First-principles data

Calculations on monoclinic InGaO3 (No. 12) with PBE0@PBE yield a theoretical smallest direct gap of 4.205 eV. Measurements on it find a band gap of 3.3 eV (β-Ga2O3 type, approximate).

With LDA, we obtain for a nanosheet of SnSSe (No. 156) (2-layer) a theoretical smallest direct gap of 1.162 eV.

With HSE06@PBE, we obtain for 3C-SiC(110) (H-terminated 4.6 Å slab) a theoretical smallest direct gap of 3.853 eV. When bulk SiC (3C, F-43m) is measured, the smallest direct gap is 6.0 eV (298 K).

With LDA, we obtain for a nanosheet of 4H-SnS2 (2-layer) a theoretical smallest direct gap of 1.494 eV. Experimentally, bulk SnS2 (P-3m1) has a smallest direct gap of 2.88 eV (optical measurement).

Calculations on the (001) surface of alpha-cristobalite SiO2 (P43212) (7.0 Å film) with HSE06@PBE yield a theoretical smallest direct gap of 5.499 eV. Measurements on bulk SiO2 (P42/mnm) find an optical gap of 8.75 eV (single crystal, 290 K, optical absorption threshold).

With HSE06, we obtain for the (110) facet of galena (PbS) (No. 225) (12.5-Å-thick slab) a theoretical smallest direct gap of 1.597 eV. As measured, bulk PbS (rocksalt, Fm-3m) has a smallest direct gap of 0.41 eV (300 K).

Calculations on a nanosheet of MoSeTe (No. 186) (3-layer) with HSEsol yield a theoretical smallest direct gap of 0.683 eV.

With PBE, we obtain for ScZnInO4(11-20) (No. 160) (3.4-Å-thick slab) a theoretical smallest direct gap of 2.296 eV.

With r2SCAN, we obtain for the (110) surface of chalcopyrite CuGaSe2 (I-42d) (5.9 Å film) a theoretical smallest direct gap of 1.078 eV. As measured, bulk CuGaSe2 (chalcopyrite, I-42d) has a band gap of 1.68 eV (300 K).

Calculations on a nanosheet of ordered W0.5Mo0.5Se2 (No. 12) (1L nanosheet) with HSE06@PBE yield a theoretical smallest direct gap of 2.074 eV. As measured, bulk W0.5Mo0.5Se2 (alloy, P63/mmc) has a smallest direct gap of 1.56 eV (optical absorption at room temperature).

Calculations on Sc2GeHfO7(010) (No. 8) (4.4-Å-thick slab) with r2SCAN yield a theoretical smallest direct gap of 3.871 eV.

Calculations on PbSi5(11-20) (No. 156) (8.0-Å-thick slab) with LDA (remark: doubtful: the gap is so narrow that the bands may be crossed or inverted) yield a theoretical smallest direct gap of 0.055 eV.